DFT results

| Formula | Symmetry | System | lab value | Theory | Remark | Result |
|---|---|---|---|---|---|---|
| Ba2FePbO6 | Fm-3m | - | - | r²SCAN | not the ground state | cell parameter a 8.215 Å; mass density 7.591 g/cc; mean nearest-neighbor separation 2.151 Å; smallest first-neighbour distance of lead 2.176 Å; distance from lead to the furthest atom in its first coordination sphere 2.176 Å |
| Hg2Cd3MgTe6 | C2 | - | - | HSE06 | - | cell parameter a 6.537 Å; unit-cell parameter b 19.68 Å; length of lattice vector c 6.546 Å; mass density 6.027 g/cc; mean nearest-neighbor separation 2.824 Å; conventional-cell β 90.00 ° |
| 1T-TaS2 | - | - | a = 3.365 Å (1T), density = 7.16 g/cm³ (1s, x-ray) | r²SCAN+D3(BJ) | - | cell parameter a 3.362 Å; length of lattice vector c 5.920 Å; mass density 7.024 g/cc; mean nearest-neighbor separation 2.464 Å |
| InPbCsBr5Cl | P1 | - | - | PBEsol | - | cell parameter a 7.291 Å; mass density 4.077 g/cc; mean nearest-neighbor separation 2.753 Å |
| Sn4CdPbS6 | P2/m | at 6 GPa | - | r²SCAN | - | cell parameter a 6.957 Å; unit-cell parameter b 3.989 Å; length of lattice vector c 9.642 Å; mass density 6.123 g/cc; mean nearest-neighbor separation 2.771 Å |
| Ni2Np | R-3m | +0.5% uniaxial strain along [0001] | - | PBEsol | - | cell parameter a 4.861 Å; length of lattice vector c 12.19 Å; mass density 14.16 g/cc; mean nearest-neighbor separation 2.570 Å; smallest first-neighbour distance of nickel 2.430 Å; distance from nickel to the furthest atom in its first coordination sphere 2.469 Å |
| CoNbSe2 | P-4m2 | +2.4% biaxial strain in the (001) plane | - | rVV10 | - | cell parameter a 3.872 Å; length of lattice vector c 5.911 Å; mass density 5.806 g/cc; mean nearest-neighbor separation 2.549 Å; smallest first-neighbour distance of selenium 2.549 Å; distance from selenium to the furthest atom in its first coordination sphere 2.549 Å |
| VTaGe | Imma | -1.6% uniaxial strain along [100] | - | r²SCAN | - | cell parameter a 4.863 Å; unit-cell parameter b 5.195 Å; length of lattice vector c 7.069 Å; mass density 11.33 g/cc; mean nearest-neighbor separation 2.611 Å; smallest first-neighbour distance of germanium 2.508 Å |
| Mg3BN3 | P4/mmm | -1% biaxial strain in the (001) plane | Mg3BN3 (tetragonal, high-pressure phase): density = 2.8 g/cm³ (calculated from lattice parameters) | HSE06 | - | cell parameter a 3.045 Å; length of lattice vector c 7.887 Å; mass density 2.854 g/cc; mean nearest-neighbor separation 1.747 Å; smallest first-neighbour distance of nitrogen 1.337 Å; distance from nitrogen to the furthest atom in its first coordination sphere 2.153 Å |
| NbTiSi4 | C2/m | +3% biaxial strain in the (001) plane | - | r²SCAN | - | cell parameter a 14.23 Å; unit-cell parameter b 3.635 Å; length of lattice vector c 7.044 Å; mass density 4.613 g/cc; mean nearest-neighbor separation 2.509 Å; smallest first-neighbour distance of titanium 2.616 Å |
| Y4Ge3 | I-43d | at 1.5 GPa | - | r²SCAN | - | cell parameter a 8.785 Å; mass density 5.618 g/cc; mean nearest-neighbor separation 2.879 Å |
| MoCl6 | P-31m | at 2 GPa | - | HSE06+D3 | - | cell parameter a 5.889 Å; length of lattice vector c 5.410 Å; mass density 3.154 g/cc; mean nearest-neighbor separation 2.269 Å; smallest first-neighbour distance of chlorine 2.269 Å; distance from chlorine to the furthest atom in its first coordination sphere 2.269 Å |
| AlYAg2 | Fm-3m | - | - | PBEsol | - | cell parameter a 6.738 Å; mass density 7.202 g/cc; mean nearest-neighbor separation 2.917 Å |
| C8H9NOTe | P-1 | at 1.5 GPa | - | rVV10 | - | cell parameter a 5.637 Å; unit-cell parameter b 8.531 Å; length of lattice vector c 9.107 Å; mass density 2.207 g/cc; mean nearest-neighbor separation 1.175 Å; average first-shell bond length around the Te site 2.090 Å |
| SO2 | Aea2 | at 1 GPa | SO2 (Aea2): a = 6.07, b = 5.94, c = 6.14 Å (143 K, diffraction, on the paper's own axes); SO2 (phase not stated) at ambient pressure: density = 1.928 g/cm³ (82 K) | HSE06+D3 | - | cell parameter a 5.918 Å; unit-cell parameter b 5.782 Å; length of lattice vector c 5.996 Å; mass density 2.074 g/cc; mean nearest-neighbor separation 1.423 Å; smallest first-neighbour distance of sulfur 1.423 Å |
| geikielite (TiMgO3) | R-3 | - | a = 5.054, c = 13.898 Å (ilmenite, ceramic, hexagonal setting, X-ray diffraction), density = 3.85 g/cm³ | HSE06 | - | cell parameter a 5.043 Å; length of lattice vector c 13.87 Å; mass density 3.920 g/cc; mean nearest-neighbor separation 1.898 Å; smallest first-neighbour distance of titanium 1.860 Å; distance from titanium to the furthest atom in its first coordination sphere 2.088 Å |
| V2S3O9 | P1 | - | - | PBE+U | - | cell parameter a 7.422 Å; unit-cell parameter b 8.021 Å; length of lattice vector c 8.023 Å |
| Al2Pd5U | I4/mmm | - | - | PBEsol | - | cell parameter a 4.126 Å; length of lattice vector c 14.68 Å; mass density 10.95 g/cc; mean nearest-neighbor separation 2.655 Å; smallest first-neighbour distance of palladium 2.567 Å; distance from palladium to the furthest atom in its first coordination sphere 3.160 Å |
| Fe4CoIn2 | R-3m | - | - | PBEsol | - | cell parameter a 4.207 Å; length of lattice vector c 18.31 Å; mass density 9.088 g/cc; mean nearest-neighbor separation 2.452 Å; smallest first-neighbour distance of cobalt 2.494 Å; distance from cobalt to the furthest atom in its first coordination sphere 2.613 Å |
| NiRh5Fe2 | I4/mmm | - | - | r²SCAN | doubtful | cell parameter a 5.358 Å; length of lattice vector c 7.315 Å; mass density 10.83 g/cc; mean nearest-neighbor separation 2.633 Å |
| Y2LaCaTe4 | P2/m | +1.6% uniaxial strain along [001] | - | r²SCAN | - | cell parameter a 7.657 Å; unit-cell parameter b 4.407 Å; length of lattice vector c 7.852 Å; mass density 5.750 g/cc; mean nearest-neighbor separation 3.117 Å; smallest first-neighbour distance of yttrium 3.079 Å |
| Si2CGe | Cm | +0.75% biaxial strain in the (001) plane | - | r²SCAN | - | cell parameter a 13.06 Å; unit-cell parameter b 3.479 Å; length of lattice vector c 8.419 Å; mass density 3.819 g/cc; mean nearest-neighbor separation 2.067 Å; smallest first-neighbour distance of silicon 1.873 Å |
| WTa11 | Cmmm | +4.5% biaxial strain in the (001) plane | - | r²SCAN | - | cell parameter a 4.869 Å; unit-cell parameter b 14.61 Å; length of lattice vector c 6.223 Å; mass density 16.31 g/cc; mean nearest-neighbor separation 2.868 Å; smallest first-neighbour distance of tungsten 2.849 Å |
| Sn2ZrSe6 | P-31m | - | - | r²SCAN+D3(BJ) | - | cell parameter a 6.633 Å; length of lattice vector c 6.279 Å; mass density 5.571 g/cc; mean nearest-neighbor separation 2.711 Å |